CHGNet 0.3.0 (machine-learned potential) run on theta-Al₂O₃ finished: volume = 9.7 Å³/atom; vs experiment: volume 9.37 Å³/atom (diffraction)
GGA-PBE run on HfZr₃O₈ (space group #1) finished: volume = 11.9 Å³/atom
DFT-LDA run on CuSbBr₄ (space group #10), pressure: 1 GPa finished: volume = 25.5 Å³/atom
GFN1-xTB (tight binding) run on SnSiGe₂ (space group #156), P3m1 ordered phase, 33% dissimilar pairs finished: volume = 25.5 Å³/atom
SevenNet-0 (machine-learned potential) run on vacancy-ordered double perovskite Rb2TiCl6 (space group Fm-3m) finished: volume = 29.9 Å³/atom; vs experiment: volume 27.13 Å³/atom (diffraction)
GGA-PBE run on AuCd (space group #187) finished: volume = 19.7 Å³/atom; vs experiment: AuCd (Pm-3m): volume 18.30 Å³/atom (diffraction)
GGA-PBEsol run on ZrO2 (space group P42/nmc) finished: volume = 11.1 Å³/atom; vs experiment: volume 11.13 Å³/atom (diffraction)
PET-MAD-S 1.6 (machine-learned potential) run on GaInB₂N₄ (space group #123) finished: volume = 9.2 Å³/atom
PBE+D3(BJ) run on Al₄TeSeS₂ (space group #160) finished: volume = 24.2 Å³/atom
GGA-PBE run on CoO (space group #131) finished: volume = 9.7 Å³/atom; vs experiment: CoO (Fm-3m): volume 9.65 Å³/atom (diffraction)
GGA-PBE run on HfNb3O8 (space group Immm), +2.4% biaxial strain in the (010) plane finished: volume = 12.6 Å³/atom
PET-MAD-S 1.6 (machine-learned potential) run on ScYAlN₃ (space group #156) finished: volume = 11.4 Å³/atom
MACE-MPA-0 (machine-learned potential) run on WMoGeSi₃ (space group #99), (001) biaxial strain, ε = +1% finished: volume = 14.1 Å³/atom
non-SCC DFTB (tight binding) run on SiC (space group #187) finished: volume = 11.6 Å³/atom; vs experiment: SiC (R3m): volume 10.33 Å³/atom (diffraction)
DFT-LDA run on BiSbSe2Te (space group R3m), -0.75% biaxial strain in the (0001) plane finished: volume = 28.0 Å³/atom
GGA-PBE run on Ti₆Co₃Al₇ (space group #25), pressure: 10 GPa finished: volume = 13.8 Å³/atom
rVV10 run on In₃Ge₂ (space group #166) finished: volume = 25.2 Å³/atom
GGA-PBEsol run on Ga₄PAs₂Sb (space group #1), P1 ordered phase, 80% dissimilar pairs finished: volume = 23.3 Å³/atom
MACE-MPA-0 (machine-learned potential) run on delta-MoN (space group #186), +1.5% uniaxial deformation along [0001] (remark: doubtful) finished: volume = 10.0 Å³/atom; vs experiment: unstrained MoN (P63mc): volume 10.01 Å³/atom (diffraction)
rSCAN run on bct In finished: volume = 26.3 Å³/atom; vs experiment: volume 26.02 Å³/atom (diffraction)
GGA-PBE run on InN (space group F-43m), at 3 GPa finished: volume = 15.7 Å³/atom; vs experiment: InN (P63mc) at ambient pressure: volume 15.39 Å³/atom (diffraction)
MACE-MPA-0 (machine-learned potential) run on HfSiC₂ (space group #156) finished: volume = 13.1 Å³/atom
BLYP run on Pb₂SSe (space group #123) finished: volume = 30.5 Å³/atom
PET-OMAD-S (machine-learned potential) run on W₅MoN₆ (space group #44), (001) biaxial strain, ε = +3% finished: volume = 10.4 Å³/atom